DFT results

compound	symmetry	system	functional	remark	result	expt.
(11-20) LiSrZnF<sub>6</sub> surface	No. 149	5.1 Å film	DFT (r2SCAN)	-	N(E) within ~0.2 eV of E<sub>F</sub> 1.023 states/eV per atom	-
Ag<sub>5</sub>ZnSb	No. 123	Ni incorporated on the Zn sublattice (Ni<sub>Zn</sub>), 1 in 4	optB86b-vdW	doubtful: it includes the strain energy of another functional's geometry	substitutional energy 0.82 eV	-
(11-20) HfPdNiAl surface	No. 187	10.4 Å film	hybrid DFT (HSE06)	-	WF 4.34 eV	-
Hf<sub>2</sub>Ge	No. 140	Mg incorporated on the Ge sublattice (Mg<sub>Ge</sub>), 1 in 8	MACE-MPA-0 (machine-learned potential)	-	substitutional energy 2.85 eV	-
Ta<sub>7</sub>Se<sub>12</sub>	No. 12	-	HSE06+D3(BJ)	-	computed electronic band gap 0.00 eV	-
ordered NbS<sub>0.5</sub>Se<sub>1.5</sub>	No. 187	Ta incorporated on the Nb sublattice (Ta<sub>Nb</sub>) (site 1 of 3), 1 in 12	r2SCAN+D3(BJ)-ATM+SOC	-	N(E) within ~0.4 eV of E<sub>F</sub> 0.698 states/eV per atom	-
CuAl2PSe2	F222	-	optB88-vdW	-	hole conductivity effective mass (directional harmonic mean) 0.455 mₑ	-
AsP5	-	sheet	sX-LDA	doubtful	E<sub>vac</sub> − E<sub>CBM</sub> 4.19 eV	-
HP3-SiS<sub>2</sub>	-	-	OFR2	-	computed max. energy gap near E<sub>F</sub> 3.258 eV; computed energy gap between occupied and unoccupied states 3.258 eV	-
Pd<sub>2</sub>In<sub>3</sub>	No. 164	As incorporated on the In sublattice (As<sub>In</sub>) (6-fold site), 1 in 18	HISS	-	N(E) within ~0.4 eV of E<sub>F</sub> 0.255 states/eV per atom	-
TiMnFeCo	F-43m	-	DFT (PBEsol)	-	N(E) within ~0.2 eV of E<sub>F</sub> 0.645 states/eV per atom; mean magnitude of the group velocity on the Fermi surface 1.715 10⁵ m/s; spin polarisation of the electronic states near the Fermi level 69.89 %; VRH shear modulus G 92.96 GPa; VRH-averaged elastic modulus E 243.0 GPa; elastic stiffness constant C<sub>11</sub> 306.0 GPa	-
(10-10) Ti<sub>6</sub>In<sub>2</sub>N surface	No. 164	20.4 Å film	DFT-LDA	-	N(E) within ~0.2 eV of E<sub>F</sub> 1.379 states/eV per atom	-
NiSe	No. 164	free-standing 2D crystal, 1 layer	DFT-LDA	-	WF 4.71 eV	-
Li<sub>2</sub>CuAsS<sub>4</sub>	No. 121	Sb incorporated on the S sublattice (Sb<sub>S</sub>), 1 in 20	DFT (PBEsol)	-	substitutional energy 2.02 eV	-
MnCo2Ge	Fm-3m	Al substituting for Ge, 1 in 8	DFT (r2SCAN)	-	lattice parameter a 5.682 Å; average distance from the dopant site to its 8 nearest neighbors 2.473 Å; atomic volume change ΔΩ/Ω<sub>0</sub> -0.168 %	-
(010) ScBiS<sub>2</sub> surface	No. 15	9.1 Å film	BEEF-vdW	-	N(E) within ~0.4 eV of E<sub>F</sub> 0.255 states/eV per atom	-
(100) GaAl<sub>2</sub>N<sub>3</sub> surface	No. 12	18.5 Å film	DFT (r2SCAN)	-	E<sub>vac</sub> − E<sub>CBM</sub> 2.38 eV	-
(100) SrScSn surface	No. 129	7.2 Å film	hybrid DFT (HSE06)	-	N(E) within ~0.2 eV of E<sub>F</sub> 1.025 states/eV per atom	-
ordered Ga<sub>0.875</sub>Al<sub>0.125</sub>P<sub>0.875</sub>As<sub>0.125</sub>	No. 8	neutral vacant P site (Va<sub>P</sub>) (site 5 of 7), 32-atom cell, from the pure elements	r2SCAN+D3(BJ)-ATM	-	energy of formation 3.68 eV	-
(101) DyCuOSe surface	No. 129	3.5 Å film	DFT (r2SCAN)	not the ground state; doubtful: the cell isn't fully relaxed	N(E) within ~0.2 eV of E<sub>F</sub> 0.750 states/eV per atom; spin polarisation of the electronic states near the Fermi level -87.88 %; max. atomic spin moment m<sub>s</sub> 4.738 μB	-
Mg3Y3IrZn2	P-62m	(10-10) surface, 18.5 Å film	DFT (PBEsol)	-	N(E) within ~0.2 eV of E<sub>F</sub> 1.135 states/eV per atom	-
Pd8InSn2	Immm	-	DFT (PBEsol)	-	heat of formation -0.49 eV per atom	-
(10-10) Y<sub>4</sub>Ag<sub>2</sub>ZnAl surface	No. 166	5.8 Å film	r2SCAN+SOC	-	WF 3.40 eV	-
ScPS<sub>4</sub>	-	Pb incorporated on the Sc sublattice (Pb<sub>Sc</sub>) in a sheet, 1 in 6	DFT (r2SCAN)	-	computed max. energy gap near E<sub>F</sub> 1.904 eV; computed energy gap between occupied and unoccupied states 0.231 eV	-
ordered Hf<sub>0.5</sub>Zr<sub>0.5</sub>S<sub>0.75</sub>Se<sub>1.25</sub>	No. 1	neutral vacant S site (Va<sub>S</sub>) (site 2 of 3), 48-atom cell, from the pure elements	MS0	doubtful: it includes the strain energy of another functional's geometry	energy of formation 3.37 eV	-
MgRh<sub>2</sub>Al	No. 123	-	PET-OMAD-S (machine-learned potential)	-	heat of formation -0.82 eV per atom	-
Ru3Co2Ni2	Cm	(010) surface, 6.4 Å film	hybrid DFT (HSE06)	doubtful: the run may have ended in a false, metastable or unconverged electronic or spin state	magnetization M 1.47 μ_B/atom	-
ZrRhAs	No. 216	-	hybrid DFT (HSE06)	-	bulk elastic modulus 167 GPa	-
(110) CaPb surface	No. 123	5.0 Å film	hybrid DFT (HSE06)	-	N(E) within ~0.2 eV of E<sub>F</sub> 0.450 states/eV per atom	-
CrPS4	C2/m	-	SCAN+rVV10	-	computed electronic band gap 1.31 eV	optical gap 1.4 eV (optical absorption edge)
(311) L12 PdCu<sub>3</sub> surface	-	6.6 Å film	DFT (PBEsol)	-	surface energy 1.96 J/m^2	-
Ti<sub>4</sub>CrCN<sub>4</sub>	No. 12	-	BEEF-vdW	not the ground state	N(E) within ~0.4 eV of E<sub>F</sub> 0.439 states/eV per atom; spin polarisation of the electronic states near the Fermi level 7.16 %; max. atomic spin moment m<sub>s</sub> 2.138 μB	-